Calculated properties

MnZnTe2 (P-4m2)
functional: LDA
remark: not the ground state
net magnetization: 1.21 μ_B/atom

zirconium tetraiodide (P2/c)
functional: HSE06@PBE
calculated band gap E_g: 2.82 eV

TiSi2O6 (C2), -0.75% biaxial strain in the (001) plane
functional: GGA-PBE
remark: doubtful
CBM effective mass: 5.55 m0

SrHgPI (Pmm2)
functional: r2SCAN+D3(BJ)-ATM
arithmetic mean of the Voigt and Reuss shear moduli: 15.77 GPa
E_Hill: 39.35 GPa
VRH Poisson's ratio: 0.248
polycrystalline P-wave velocity: 2.932 km/s
transverse acoustic velocity v_T in polycrystalline form: 1.698 km/s

Ga2AlN3 (P3m1), -1% biaxial strain in the (0001) plane
functional: RPBE
calculated band gap E_g: 2.63 eV
observed: Ga2AlN3 (alloy, P63mc): band gap 4.09 eV (film, photoluminescence peak)

CsCdClI₂ (Pmmm), +0.5% biaxial strain in the (010) plane
functional: GGA-PBE
strain energy: 0.114 meV atom⁻¹
mean in-plane normal stress in the tension-positive convention: 0.157 GPa

nickel disilicide (Fm-3m), at 8 GPa
functional: GGA-PBE
unit-cell parameter a: 5.364 Å
D_calc: 4.945 g/cm^3
mean nearest-neighbor separation: 2.322 Å
smallest first-neighbour distance of nickel: 2.322 Å
longest center-to-vertex distance in the Ni coordination polyhedron: 2.322 Å
volumetric strain: -4.714 %
observed: NiSi2 (Fm-3m) at ambient pressure: density 4.83 g/cm³; NiSi2 (cubic, Fm-3m) at ambient pressure: a = 5.416 Å

ordered Al₁.₅Ga₁.₅N₂As (Amm2), at 20 GPa
functional: PET-OMAD-S (machine-learned potential)
atomic volume: 12.5 Å^3/atom

Zn₃SiGe₂N₆ (C2/m)
functional: LDA
remark: doubtful
CBM effective mass: 0.41 m0

Li₃Ge₂ (P4/mbm)
functional: optB88-vdW
remark: doubtful: it includes the strain energy of another functional's geometry
E_f: -0.31 eV per atom

CrFeZnAl (P4mm)
functional: GGA-PBE
net magnetization: 1.23 μ_B/atom

rhombohedral boron nitride
functional: GFN1-xTB (tight binding)
atomic volume: 9.2 Å^3/atom
observed: BN (F-43m): volume 5.91 Å³/atom (diffraction)

B2 AuZn, -3.6% biaxial strain in the (001) plane, other dimensions held
functional: GGA-PBEsol
mean nearest-neighbor separation: 2.646 Å
smallest first-neighbour distance of zinc: 2.646 Å
longest center-to-vertex distance in the Zn coordination polyhedron: 2.646 Å

LaY₃Pt₄Bi₄ (Cm), -1.2% biaxial strain in the (001) plane
functional: GGA-PBEsol
strain energy: 3.793 meV atom⁻¹
mean in-plane normal stress in the tension-positive convention: -2.046 GPa

A-site-ordered perovskite BaLaCo2O6 (P4/mmm)
functional: GGA-PBEsol
remark: doubtful: it includes the strain energy of another functional's geometry
E_f: -2.07 eV per atom

TiTaC₂ (Pmm2)
functional: GGA-PBE
density of states within about 0.2 eV of the Fermi energy: 0.807 states/eV per atom
average band velocity magnitude at E_F: 2.773 10⁵ m/s